Computed values

crystal	space group	method	volume [Å^3/atom]	observed
γ-Ge3N4	Fd-3m, cubic	optB88-vdW	10.2	-
LiGaO2	Pna2_1, orthorhombic	vdW-DF-cx	10.9	volume 10.75 Å³/atom (diffraction)
KBH4	P4_2/nmc, tetragonal	LAK	11.6	volume 12.01 Å³/atom (diffraction)
L12 ErPt3	-	r2SCAN+D3	16.6	volume 16.63 Å³/atom (diffraction)